First-principles data

formula, symmetry, case, method, remark, result, expt.
InScZnO4, "R3m, no. 160", "(11-20) surface, film thickness 8.5 Å", GGA-PBE, -, electron affinity 3.25 eV, -
calcium chloride (CaCl2), -, "film, in (111) orientation,, with a thickness of about 8 Å", HSE06@PBE, -, calculated smallest direct gap 6.974 eV, -
InAl2P2As, Imm2, -, GGA-PBEsol, -, hole mass (harmonic mean over directions) 0.250 m_e; highest zone-centre vibration of the computed cell 415.2 cm⁻¹, -
ordered GaTe0.5Se0.5, "P-6m2, no. 187", -, HSE06@PBE, -, calculated widest gap near the Fermi level 0.759 eV; calculated gap between filled and empty levels 0.759 eV, "GaTe0.5Se0.5 (alloy, monoclinic, C2/m): band gap 1.8 eV (nanostructure, photoluminescence)"
NaSn2, "C2/m, no. 12", "point defect Na_i (q = 0), 24-atom simulation cell", GGA-PBE, -, density of states within about 0.4 eV of the Fermi level 0.226 states/eV per atom, -
3R-molybdenum diselenide, -, "2D form, number of layers: 2", rev-vdW-DF2, doubtful, electron affinity 4.14 eV, -
Mg6SiSnGe, Imm2, "(100) surface, 6.9 Å film", HSE, "doubtful: the step to a band edge, which was taken from another method's bands, may not hold here", electron affinity 4.02 eV, -
NaCrSSe, R3m, "(11-20) surface, 3.7 Å film", GGA-PBE, -, work function 4.03 eV, -
A15 Zr3Au, "Pm-3n, no. 223", -, GGA-PBE, -, lattice constant a 5.523 Å, a = 5.482 Å (A15)
ordered Ta0.5Nb0.5WMo, "Amm2, no. 38", -, GGA-PBEsol, -, lattice constant a 3.178 Å; lattice constant b 4.519 Å; lattice constant c 13.46 Å; density 14.32 g/cm³; mean distance to the nearest neighbour 2.716 Å; shortest distance between two atoms 2.694 Å, -
Ni2AlBi, Pmn21, "(100) surface, 7.9 Å film", DFT-LDA, -, work function 4.60 eV, -
rhombohedral germanium selenide, -, "(11-20) surface, film thickness 7.8 Å", GGA-PBEsol, -, electron affinity 4.19 eV, GeSe (Pnma): electron affinity 4.27 eV (ionisation energy less the band gap)
InGa5Se3S3, -, sheet, PBEsol+D3(BJ), doubtful: it includes the strain energy of another functional's geometry, energy of mixing from In2SeS and Ga2SeS as such sheets 9.073 meV/atom, -
delafossite AgInO2, R-3m, "P substituting for O, 1 in 14", GGA-PBEsol, -, lattice constant a 3.315 Å; lattice constant c 19.17 Å; mean distance from the doped site to its 4 nearest neighbours 2.436 Å; change in volume per atom 3.782 %, -
Mg3SSeTe, "P3m1, no. 156", -, GGA-PBE, -, calculated band gap 1.43 eV, -
PtSeTe, "P3m1, no. 156", "point defect Sb_Te, sublattice concentration 1/9", PET-MAD-S 1.6 (machine-learned potential), doubtful: it includes the strain energy of another functional's geometry, substitution energy -0.17 eV, -
ordered Cs0.5K1.5AgBi, "Pm, no. 6", -, SevenNet-0 (machine-learned potential), -, formation energy -0.35 eV/atom, -
rock-salt magnesium selenide, "Fm-3m, no. 225", "(001) surface, film thickness 5.4 Å", DFT-LDA, -, surface energy 0.42 J/m2, -
ordered TiW0.5Mo0.5Si2, "Pmm2, no. 25", "point defect Sc_Ti (next to 4 Mo, 6 Si and 2 Ti), sublattice concentration 1/8", r²SCAN, doubtful: it includes the strain energy of another functional's geometry, substitution energy 0.57 eV, -
LiIrGa2, I4/mmm, under +1.5% of biaxial strain in the (001) plane, GGA-PBEsol, -, lattice constant a 4.330 Å; lattice constant c 5.894 Å, -
ordered Li4Sr0.5Ca0.5B2O6, "P2/m, no. 10", -, MACE-MPA-0+D3(BJ) (machine-learned potential), -, bulk modulus 81 GPa, -
FeRu3, "P63/mmc, no. 194", "(0001) surface, film thickness 10.4 Å", GGA-PBEsol, doubtful, surface energy 3.08 J/m2, -
disilicon dinitride oxide (Si2N2O), -, "film, in (010) orientation,, ≈8 Å thick, N → As substitution at the outermost N sites", HSE06@PBE, -, electron affinity 3.67 eV, -
ordered Ge0.125Si0.875, "Pm, no. 6", "point defect Vac_Ge (q = 0) (site 2 of 2), Ge-rich limit, 32-atom supercell", rev-vdW-DF2, doubtful: it includes the strain energy of another functional's geometry, formation energy 3.17 eV, -
niobium diselenide (NbSe2), "P63/mmc, no. 194", "2D form, 1 ML", optB88-vdW, -, work function 5.70 eV, NbSe2 (P63/mmc): work function 5.9 eV
tantalum (Ta), "Im-3m, no. 229", "(110) surface, film thickness 11.7 Å", DFT-LDA, doubtful: it includes the strain energy of another functional's geometry, surface energy 2.62 J/m2, Ta (Im-3m): mean surface energy 2.5 J/m² (at the melting point)
lanthanum oxide (La2O3), "P-3m1, no. 164", "point defect Vac_O (q = 0) (4-fold site), -1% biaxial (0001) strain, 30-atom supercell, La-rich conditions", GGA-PBE, doubtful: it includes the strain energy of another functional's geometry, formation energy 0.77 eV, -
Fe3Ni2, "I4/mmm, no. 139", "(110) surface, film thickness 3.5 Å", GGA-PBE, -, mean distance to the nearest neighbour 2.431 Å; distance between the film's outermost nuclei 1.733 Å; shortest distance between two atoms 2.405 Å, -
ZrPtS2Se2, "Pm, no. 6", "2D form, number of layers: 2", PBE+D3(BJ), -, calculated smallest direct gap 0.467 eV, -
tin dioxide (SnO2), "P42/nmc, no. 137", "(100) surface, film thickness 10.8 Å", HSE, -, calculated band gap 1.63 eV, SnO2 (P42/mnm): band gap 3.5 eV (n-type electrode)
BaAgBi, P63/mmc, "neutral Ag vacancy, 24-atom cell, from the pure elements", r2SCAN+D3(BJ), -, formation energy 0.42 eV, -
ordered Rb0.5K0.5AlF4, "Cmmm, no. 65", -, GGA-PBEsol, -, static dielectric constant 8.4, -